* SrCu2GeP (I4mm), on the lattice of SrPd2GeP: optB88-vdW density of states within about 0.2 eV of the Fermi level 0.290 states/eV per atom
* Ba2Mg (#139), on the lattice of Ba2Al: r2SCAN density of states within about 0.2 eV of the Fermi level 1.141 states/eV per atom, mean Fermi velocity 3.673 10⁵ m/s
* fcc Ca (Fm-3m): MEAM (force field) volume 43.4 Å³ per atom [observed: volume 43.34 Å³/atom (diffraction)]
* Rb3YCl6 (#148): PBEsol bulk modulus 14 GPa
* ZnN6 (#14), +2% biaxial strain in the (001) plane, other dimensions held: HSE06+D3(BJ) calculated smallest direct gap 5.320 eV
* BeZnGe2As4 (#121): r2SCAN lowest optical phonon at the zone centre (negative if imaginary) 87.39 cm⁻¹, mean lattice thermal conductivity at 300 K 28.75 W/(m K), lattice thermal conductivity across the c axis at 300 K 30.46 W/(m K), lattice thermal conductivity along the c axis at 300 K 25.34 W/(m K), mean lattice thermal conductivity at 300 K with a single isotope of each element 30.32 W/(m K)
* Cu3AsS4 (#215): WC density of states within about 0.4 eV of the Fermi level 0.391 states/eV per atom
* BaBi2Al2O7 (#155), -0.75% biaxial strain in the (0001) plane: HSE06 calculated smallest direct gap 4.782 eV, energy relative to the unstrained cell 0.902 meV/atom, mean in-plane stress, positive in tension -1.090 GPa